Simulation summary

hybrid DFT (HSE06) predicts that a random substitutional alloy of (GaxAl1−x)2O3 (x = 0.625) in C2/m has a theoretical electronic band gap of 4.89 eV. r2SCAN+U+rVV10 predicts that I4InV in C2/m has a theoretical electronic band gap of 0.00 eV. hybrid DFT (HSE06) gives a random substitutional alloy of CuGaxB1−xSe2 (x = 0.625) in I-42d a theoretical electronic band gap of 1.80 eV. DFT (r2SCAN) predicts that Ag6AuSn2 in C2/c has a theoretical electronic band gap of 0.00 eV. hybrid DFT (HSE06) predicts that a random alloy of Ba0.246Ca0.754O in Fm-3m has a theoretical electronic band gap of 4.24 eV. In the lab, ZnTe (cubic, F-43m) shows a band gap of 2.26 eV (300 K). r2SCAN+rVV10 gives ZnTe in P-3m1 a theoretical electronic band gap of 1.25 eV. hybrid DFT (HSE06) gives a random alloy of MoS1.744O0.256 in R3m a theoretical electronic band gap of 1.43 eV. hybrid DFT (HSE06) predicts that a random substitutional alloy of LaVxPd1−xO3 (x = 0.25) in P21/c (remark: The cell didn't keep the structure that is given, since it was strained by 6%, so its values are those of a distorted form) has a theoretical electronic band gap of 1.38 eV. hybrid DFT (HSE06) predicts that a random substitutional alloy of (NbxFe1−x)2O5 (x = 0.9375) in C2/c has a theoretical electronic band gap of 2.39 eV. DFT (r2SCAN) gives Ba3O9Te2 in P63/mmc a theoretical electronic band gap of 3.40 eV. hybrid DFT (HSE06) predicts that a random alloy of Ba0.5Ca0.5WO4 in C2/c has a theoretical electronic band gap of 6.02 eV. hybrid DFT (HSE06) predicts that a random alloy of Pt0.619W0.381Se2 in P-3m1 has a theoretical electronic band gap of 0.44 eV. Measurements on BiMnO3 (C2/c) find a band gap of 0.9 eV (monoclinic distorted perovskite, powder, soft X-ray emission and absorption). DFT (r2SCAN) predicts that monoclinic perovskite bismuth manganite in C2/c has a theoretical electronic band gap of 0.00 eV. hybrid DFT (HSE06) gives a random alloy of Cu1.083Ag1.917PSe4 in Pmn21 a theoretical electronic band gap of 1.32 eV. hybrid DFT (HSE06) gives a random substitutional alloy of HgxZn1−xTe (x = 0.257) in F-43m a theoretical electronic band gap of 1.58 eV. hybrid DFT (HSE06) predicts that a random alloy of Ga0.35Sc0.65TaO4 in P2/c has a theoretical electronic band gap of 5.41 eV. r2SCAN+rVV10 gives C20H14N2O2 in P-1 a theoretical electronic band gap of 1.96 eV. hybrid DFT (HSE06) gives a random substitutional alloy of NixSn1−xO (x = 0.875) in Fm-3m a theoretical electronic band gap of 1.29 eV. hybrid DFT (HSE06) predicts that a random substitutional alloy of NixZn1−xTiO3 (x = 0.5) in R-3 has a theoretical electronic band gap of 4.36 eV. r2SCAN+rVV10 gives ClCrTe in P3m1 a theoretical electronic band gap of 0.68 eV. In the lab, Ti3Se4 (C2/m) shows a band gap of 0 eV (metallic, no gap). DFT (r2SCAN) predicts that Ti3Se4 in C2/m has a theoretical electronic band gap of 0.00 eV. DFT (r2SCAN) predicts that P2Ru2Y in I4/mmm has a theoretical electronic band gap of 0.00 eV. hybrid DFT (HSE06) predicts that a random substitutional alloy of AgGa(Te1−xSx)2 (x = 0.75) in I-42d has a theoretical electronic band gap of 1.46 eV. hybrid DFT (HSE06) gives a random alloy of Ag0.375Cu0.625InSe2 in I-42d a theoretical electronic band gap of 0.82 eV.